DFT results

Al4NP3 (space group Amm2), Ga-for-Al substitution (next to 4 P), 1/24 substitution by HSE12 => calculated largest energy gap near the Fermi level 0.629 eV, calculated energy gap between occupied and unoccupied states 0.629 eV
Ba3Rh2BiO9 (space group P-3m1) by TM => calculated largest energy gap near the Fermi level 0.259 eV, calculated energy gap between occupied and unoccupied states 0.000 eV
InGa6P3As4 (space group R3m), neutral vacant Ga site (site 3 of 6), 42 atoms/cell by HSE06 => calculated largest energy gap near the Fermi level 0.667 eV, calculated energy gap between occupied and unoccupied states 0.000 eV
Tl3TiOF5 (space group P1), Nb-for-Ti substitution, 1/4 substitution by PBE0 => calculated largest energy gap near the Fermi level 3.106 eV, calculated energy gap between occupied and unoccupied states 2.236 eV, total magnetic moment per cell 1 Bohr magnetons, highest spin moment of any atom 0.496 Bohr magnetons
orthorhombic potassium manganese fluoride (space group Pnma), Cd-for-Mn substitution, 1/8 substitution by LC-ωPBE (remark: not the ground state) => calculated largest energy gap near the Fermi level 9.187 eV, calculated energy gap between occupied and unoccupied states 9.187 eV, total magnetic moment per cell 35 Bohr magnetons, highest spin moment of any atom 4.464 Bohr magnetons
wolframite-type indium vanadate (space group P2/c) by B1WC => calculated largest energy gap near the Fermi level 2.940 eV, calculated energy gap between occupied and unoccupied states 2.940 eV
Ti5Pt3Ni2Ge5 (space group C2), neutral vacant Ti site (site 3 of 3), 30 atoms/cell by HSE06 => calculated largest energy gap near the Fermi level 0.311 eV, calculated energy gap between occupied and unoccupied states 0.121 eV
Bi3AsS6 (space group Cmc21) by HSE06 (remark: doubtful: a reported test of magnetic order or of stability may not show what is said of it) => calculated largest energy gap near the Fermi level 2.019 eV, calculated energy gap between occupied and unoccupied states 2.019 eV
AlN (space group F-43m) by GAM => calculated largest energy gap near the Fermi level 3.597 eV, calculated energy gap between occupied and unoccupied states 3.597 eV; vs lab value: band gap 5.4 eV (zincblende, indirect)
Pb3Sn3SSe5 (space group P3m1), neutral vacant Pb site (site 2 of 3), 36 atoms/cell by HSE06 => calculated largest energy gap near the Fermi level 0.419 eV
K2NiPbN6O12 (space group Fm-3) by r²SCAN => calculated largest energy gap near the Fermi level 1.660 eV, calculated energy gap between occupied and unoccupied states 1.660 eV
ScIn6GaN8 (space group Pm) by HSE06 => calculated largest energy gap near the Fermi level 1.298 eV, calculated energy gap between occupied and unoccupied states 1.298 eV
Ba3V2O8 (barium orthovanadate) (space group R-3m), Te-for-vanadium substitution, Te doping level: 12.5% by HSE06 (remark: doubtful: the cells may differ in a second way, such as a distortion that only some of them made, so their differences needn't come from the stated change) => calculated largest energy gap near the Fermi level 2.472 eV, calculated energy gap between occupied and unoccupied states 2.027 eV; vs lab value: undoped Ba3V2O8 (R-3m): band gap 3.8 eV (powder, diffuse reflectance)
In3Al2NP4 (space group Cm), neutral vacant In site (next to 4 P), 30 atoms/cell by HSE06 => calculated largest energy gap near the Fermi level 0.598 eV, calculated energy gap between occupied and unoccupied states 0.598 eV, total magnetic moment per cell 1 Bohr magnetons, highest spin moment of any atom 0.335 Bohr magnetons
Si5GeSn4 (space group C2), Pb-for-Si substitution (site 5 of 5), 1/15 substitution by HSE06 => calculated largest energy gap near the Fermi level 0.492 eV, calculated energy gap between occupied and unoccupied states 0.492 eV
pyrite-type platinum pernitride, Lu-for-Pt substitution, 1/8 substitution by r²SCAN => calculated largest energy gap near the Fermi level 0.427 eV, calculated energy gap between occupied and unoccupied states 0.000 eV
InGa2Al3P6 (space group P-4m2) by PBEsol => calculated largest energy gap near the Fermi level 1.452 eV, calculated energy gap between occupied and unoccupied states 1.452 eV
Ga4PAs2Sb (space group Pm) by HSE06 => calculated largest energy gap near the Fermi level 0.618 eV, calculated energy gap between occupied and unoccupied states 0.618 eV
CdSn5Se6 (space group C2/m), neutral Se-on-Sn antisite (site 3 of 3), 36 atoms/cell by HSE06 => calculated largest energy gap near the Fermi level 0.532 eV, calculated energy gap between occupied and unoccupied states 0.000 eV
Cs2PbCl2At2 (space group I4/mmm), neutral Cl vacancy, 35-atom cell by r²SCAN => calculated largest energy gap near the Fermi level 1.337 eV, calculated energy gap between occupied and unoccupied states 0.704 eV
Ba2WO5 (space group Pnma), Pt-for-W substitution, 1/4 substitution by PBEsol => calculated largest energy gap near the Fermi level 2.030 eV, calculated energy gap between occupied and unoccupied states 0.000 eV; vs lab value: undoped Ba2WO5 (Pnma): band gap 3.9 eV (powder, UV-vis diffuse reflectance)
MgGa2HfO6 (space group R3), Zn substituting for Mg, 1 in 4 by optPBE-vdW => calculated largest energy gap near the Fermi level 3.485 eV, calculated energy gap between occupied and unoccupied states 3.485 eV
B1 barium oxide by HSE06 => calculated largest energy gap near the Fermi level 3.328 eV, calculated energy gap between occupied and unoccupied states 3.328 eV; vs lab value: band gap 4.2 eV (single crystal)
GaAlAs2 (space group Pm) by HSE06 => calculated largest energy gap near the Fermi level 2.030 eV, calculated energy gap between occupied and unoccupied states 2.030 eV